Simulation summary

formula & space group & system & method & remark & result & experimental value \\
\hline
Sr3Fe2O5Br2 & I4/mmm & - & DFT (LDA) & not the ground state & magnetic moment per atom 0.63 Bohr magnetons per atom & - \\
BeZnSnGeP4 & I-4 & - & DFT (LDA) & - & reciprocal of the direction-averaged inverse hole effective mass 0.215 m₀ & - \\
MoSn2 & P6222 & +0.8% biaxial strain in the (0001) plane & DFT-PBEsol & - & (0001) out-of-plane strain -0.494 % & - \\
strontium lutetium manganese oxide (SrLu2Mn2O7) & C2/m & - & PBE+U & - & atomic volume 12.3 Å³ per atom & - \\
Ti-Mo-Ni compound Ti2MoNi & P4/mmm & - & MACE-MPA-0 (machine-learned potential) & - & B_0 138 GPa & - \\
BaZnVO4 & I4mm & - & DFT (LDA) & - & DOS within ~0.2 eV of E_F 0.399 states/eV per atom & - \\
Hf3ZrN4 & Imm2 & - & DFT-r2SCAN & - & lattice parameter a 3.147 Å; cell length b 10.86 Å; c 5.452 Å; crystallographic density D_x 12.17 g cm⁻³; average nearest-neighbor distance ⟨d_NN⟩ 2.256 Å; shortest Hf–neighbor distance in the first coordination shell 2.249 Å & - \\
Sn2Al & I4/mmm & -4.5% uniaxial strain along [110] & SevenNet-l3i5 (machine-learned potential) & - & atomic volume 24.2 Å³ per atom & - \\
W2MoS4Se2 & P3m1 & -2% uniaxial strain parallel to [0001] & GFN1-xTB (tight binding) & - & reciprocal of the direction-averaged inverse hole effective mass 0.599 m₀; energy relative to the unstrained structure 1.796 meV/atom; uniaxial tensile stress (negative in compression) -1.715 GPa & - \\
Na2CdPbO4 & I-4m2 & at 3 GPa & DFT-PBEsol & - & lattice parameter a 4.610 Å; c 9.460 Å; crystallographic density D_x 7.098 g cm⁻³; average nearest-neighbor distance ⟨d_NN⟩ 2.215 Å & - \\
tantalum zirconium carbide (TaZrC2) & R-3m & - & DFT-r2SCAN & - & DOS within ~0.2 eV of E_F 0.269 states/eV per atom; mean Fermi speed 7.691 10⁵ m/s & - \\
In5AlP2Sb4 & P3m1 & - & HSEsol & - & calculated energy band gap 0.00 eV & - \\
Zr-Co-Ag compound Zr4CoAg & I422 & - & MACE-MPA-0 (machine-learned potential) & - & Hill-averaged shear modulus G_H 16.93 GPa; VRH Young's modulus 48.38 GPa; second-order elastic constant C11 131.6 GPa; second-order elastic constant C12 116.0 GPa; second-order elastic constant C13 88.43 GPa; second-order elastic constant C33 164.4 GPa & - \\
titanium manganese oxide (Ti9MnO20) & C2/m & - & PBE+U & - & ΔE_f -3.30 eV atom⁻¹ & - \\
anatase titanium(IV) oxide & I41/amd & (001) in-plane biaxial strain of -1.2% & DFT-PBE & - & lattice parameter a 3.757 Å; c 9.894 Å; crystallographic density D_x 3.798 g cm⁻³; average nearest-neighbor distance ⟨d_NN⟩ 1.932 Å; shortest Ti–neighbor distance in the first coordination shell 1.932 Å; largest Ti–ligand distance in the first coordination shell 2.020 Å & unstrained TiO2 (anatase, I41/amd): a = 3.784, c = 9.515 Å, density 3877 kg/m³ \\
gallium aluminum arsenide (Ga2AlAs3) & P3m1 & +1% uniaxial strain parallel to [11-20] & MACE-MPA-0 (machine-learned potential) & without LO-TO splitting & highest phonon wavenumber at q = 0 (without LO–TO splitting) 332 1/cm & - \\
sodium niobium oxide (Na3NbO8) & I-42m & - & DFT-PBE & - & calculated energy band gap 2.81 eV & - \\
niobium(IV) selenide & - & 2D form & DFT-PBE & - & work function φ 4.90 eV & - \\
Na2HCl & R-3m & -1% biaxial strain in the (10-10) plane & PET-OMat-S+D3(BJ) (machine-learned potential) & - & energy relative to the unstrained structure 0.569 meV/atom; avg. in-plane stress (+ = tension) -0.515 GPa & - \\
rock-salt CsCl & Fm-3m & - & DFT-HSE06 & - & calculated direct band gap 6.206 eV & CsCl (Pm-3m): band gap 8.3 eV \\
lead cadmium sulfide (Pb5CdS6) & C2/m & - & DFT-PBEsol & - & S-site bond length averaged over the 6 nearest neighbours 2.915 Å & - \\
rutile magnesium difluoride & P42/mnm & - & vdW-DF-C09 & - & conduction-band effective mass 0.52 m₀ & - \\
barium ditelluride & I4/mcm & (001) in-plane biaxial strain of -1% & DFT-PBEsol & - & lattice parameter a 6.996 Å; c 9.026 Å; crystallographic density D_x 5.902 g cm⁻³; average nearest-neighbor distance ⟨d_NN⟩ 3.042 Å; shortest Te–neighbor distance in the first coordination shell 2.806 Å; largest Te–ligand distance in the first coordination shell 2.806 Å & unstrained BaTe2 (I4/mcm): a = 7.181, c = 8.898 Å (single crystal, single-crystal X-ray diffraction) \\
TaSiC2 & P3m1 & under an applied pressure of 1.5 GPa & RPBE & - & DOS within ~0.4 eV of E_F 0.301 states/eV per atom & - \\